Computed values

Mg2Sc6N in No. 225; PBEsol; formation energy from the elements: -0.47 eV per atom
zinc-blende InSb in F-43m, S substituting for Sb, 1 in 16; vdW-DF3-opt1; energy of substitution: -0.60 eV
La2NSeF in No. 12, (110) surface, 3.8 Å thick layer; HISS (remark: doubtful: the cells may differ in a second way, such as a distortion that only some of them made, so their differences needn't come from the stated change); theoretical band gap Eg: 2.72 eV
ZrSnPtSe6 in No. 8; rev-vdW-DF2; cell volume per atom: 24.0 Å3/atom
rhombohedral Mn5Al8; PBEsol+DMFT; largest screened d-shell local moment in the paramagnetic phase: 2.315 μ_B; max. d-shell μ_inst: 2.855 μ_B
Ir2Ga9 in Pc, Si substituting for Ga (site 4 of 9), 1 in 36; vdW-DF-cx (remark: doubtful: it includes the strain energy of another functional's geometry); energy of substitution: 0.20 eV
NiTi2O5 in No. 63, (001) surface, 14.8 Å thick layer; SevenNet-l3i5 (machine-learned potential); surface energy per unit area: 1.13 J m⁻²
KGeVCl6 in No. 149; r2SCAN (remark: doubtful); hole effective mass (harmonic mean over directions): 3.172 m0
ordered WSSe0.5Te0.5 in No. 156, neutral V_S center (site 1 of 4), 36 atoms per supercell, pure elements as reference; HSE06 (remark: doubtful: it includes the strain energy of another functional's geometry); formation enthalpy: 3.74 eV
Ba2AlSiP in No. 11, (010) surface, 17.3 Å thick layer; HSE12; theoretical lowest direct band-gap energy E_dir: 0.906 eV
Ti2NbZn in No. 123; LDA; average DOS within approximately ±0.4 eV of the Fermi level: 1.059 states/eV per atom
ZrRhAs in No. 216, (110) surface, 6.4 Å thick layer; r2SCAN; surface energy per unit area: 1.81 J m⁻²
CdIn2O4 in No. 141, Sr_Cd center, 1/4 substitution; PET-OMat-S (machine-learned potential); energy of substitution: -3.46 eV
Tl2Cu2ZrS4 in No. 12, neutral V_S center (3-fold site), 27 atoms per supercell, pure elements as reference; HSE06 (remark: doubtful: it includes the strain energy of another functional's geometry); formation enthalpy: 3.22 eV
Ca2MgPd2 in No. 71; mBEEF (remark: doubtful: it includes the strain energy of another functional's geometry); formation energy from the elements: -0.72 eV per atom
HfSn2GeO8 in No. 8, neutral V_O center (site 7 of 8), 36 atoms per supercell, pure elements as reference; r2SCAN; formation enthalpy: 4.38 eV
ordered HgSe0.6Te0.4 in No. 8, Ga_Hg center (site 3 of 3), 1/15 substitution; GAM; theoretical gap between the highest occupied and lowest unoccupied levels: 0.000 eV
BaSr2Ga2Si2 in No. 71; PET-OMat-S (machine-learned potential); incompressibility: 39 GPa
CuZn2Al in No. 139; r2SCAN; formation energy from the elements: -0.03 eV per atom
Ba2CdAsP in Ima2; PBEsol; formation energy from the elements: -0.88 eV per atom
CaPt3P in No. 107; r2SCAN+SOC; cell volume per atom: 17.4 Å3/atom
ZrRhZnIn in F-43m, neutral Rh vacancy, 32-atom cell, from the pure elements; SevenNet-0 (machine-learned potential); formation enthalpy: 1.55 eV
TiNi3Al4 in No. 139, (100) surface, 7.7 Å thick layer; PBEsol; average DOS within approximately ±0.2 eV of the Fermi level: 0.927 states/eV per atom; spin polarization near EF: 0.93 %; maximum site-projected spin moment: 0.103 μ_B
Nb6CuP2 in No. 189; MACE-MPA-0 (machine-learned potential); formation energy from the elements: -0.44 eV per atom
AgHg2InS4 in No. 121; HSE06; theoretical largest energy gap near the Fermi level: 0.869 eV; theoretical gap between the highest occupied and lowest unoccupied levels: 0.869 eV
ordered Hf0.5Ti0.5TaGe in No. 107, (100) surface, 3.8 Å thick layer; r2SCAN; vacuum work function: 3.93 eV
CaPt2GeSi in No. 129, neutral Pt_Si center, 30-site supercell; WC; average DOS within approximately ±0.4 eV of the Fermi level: 0.475 states/eV per atom
MoCrC in P3m1, (11-20) surface, 7.3 Å film; r2SCAN; vacuum work function: 4.05 eV
ordered PbSe0.75Te0.25 in No. 44, Sb_Pb center (site 2 of 3), 1/16 substitution; PBEsol (remark: doubtful); energy of substitution: 1.00 eV
SiS2 in No. 33; PET-OMAD-S (machine-learned potential); formation energy from the elements: -0.64 eV per atom [experiment: SiS2 (Ibam): formation enthalpy -250 kJ/mol (298 K, thermochemical tables)]
YInAlN3 in P21, neutral Al vacancy, 36-atom cell, from the pure elements; PBEsol; formation enthalpy: 9.55 eV
CsPb2F5 in No. 139, neutral O_i center, 32 atoms per supercell, pure elements as reference; PBEsol+D3(BJ) (remark: doubtful: it includes the strain energy of another functional's geometry); formation enthalpy: 1.02 eV